DFT results

Calculations on a (0001)-oriented surface of Ce1 Hg3 [P6_3/mmc] (7.4 Å film) with DFT-PBEsol yield a calculated band-gap energy of 0.00 eV. With BEEF-vdW, we obtain for a thin film exposing the (110) face of Nb1 Ta1 Ti3 (about 10 Å thick (on the ordered crystal's own axes), with V for the outermost Nb) a total magnetic moment per atom of 0.08 Bohr magnetons per atom. Calculations on Co3 Ni2 Ru1 Si4 [P2/m] with DFT-PBEsol yield a near-Fermi-level density of states (DOS, window half-width ≈ 0.4 eV) of 0.674 states/eV per atom. Calculations on a Mo_P center in H4 I1 P1 [P4/nmm] (1 in 8) with HSE06+D3(BJ) yield a calculated largest spacing between adjacent energy levels near the Fermi level of 2.645 eV, a calculated ε(lowest unoccupied) − ε(highest occupied) of 2.645 eV, a net magnetic moment of the simulation cell (spin only) of 1 μ_B and a maximum local spin moment of 0.989 μ_B. With N12-SX, we obtain for a (10-10)-oriented surface of Po [R-3m] (6.9 Å film) a near-Fermi-level density of states (DOS, window half-width ≈ 0.2 eV) of 0.283 states/eV per atom. With PET-OMat-S (machine-learned potential), we obtain for a Fe_Ga center in SC16 GaAs (1 in 16) a ΔE_sub of 1.44 eV. Calculations on Mg4 Pt4 Rh4 Sc3 Ti1 [P-42m] with DFT-HSE06 yield a V/N of 15.7 Å³ per atom. With DFT-r2SCAN, we obtain for the (010) surface of CuMoO4-III [P-1] (14.5 Å film) (remark: not the ground state; doubtful: two programs disagree under PBEsol) a total magnetic moment per atom of 0.17 Bohr magnetons per atom. Calculations on Ge1 O8 Si1 Sn2 [C2] with DFT-r2SCAN (remark: doubtful) yield a hole conductivity effective mass (directional harmonic mean) of 5.907 m_0. Calculations on a (10-10)-oriented surface of Al3 Sc3 Si2 Zn1 [P-62m] (5.8 Å film) with DFT-r2SCAN yield a surface formation energy of 1.35 J m⁻². Calculations on Ti2IrGe2 [C2/m] with HISS yield a near-Fermi-level density of states (DOS, window half-width ≈ 0.4 eV) of 0.361 states/eV per atom. Calculations on a V_In^0 center in Au1 In1 Zr1 [P6_3/mmc] (36-atom cell, from the pure elements) with DFT-r2SCAN yield a ΔE_f of 0.91 eV. With PET-OMat-S (machine-learned potential), we obtain for Al1 In1 P1 Sb1 [Cc] a V/N of 27.7 Å³ per atom. Calculations on a Na_K center in H6 Hf1 K2 [P-62m] (1 in 12) with DFT-PBEsol yield a calculated largest spacing between adjacent energy levels near the Fermi level of 3.674 eV and a calculated ε(lowest unoccupied) − ε(highest occupied) of 3.674 eV. Calculations on a Pb_In center (8-fold site) in In [P6_3/m] (1 in 24) with DFT-r2SCAN (remark: doubtful: the cells may differ in a second way, such as a distortion that only some of them made, so their differences needn't come from the stated change) yield a near-Fermi-level density of states (DOS, window half-width ≈ 0.4 eV) of 0.433 states/eV per atom. Calculations on a Fe_Mg center in NiAs-type MgTe [P6_3/mmc] (1 in 36) with DFT-PBEsol (remark: doubtful) yield a calculated largest spacing between adjacent energy levels near the Fermi level of 0.297 eV. In experiments on undoped MgTe (F-43m), the band gap is 3.6 eV.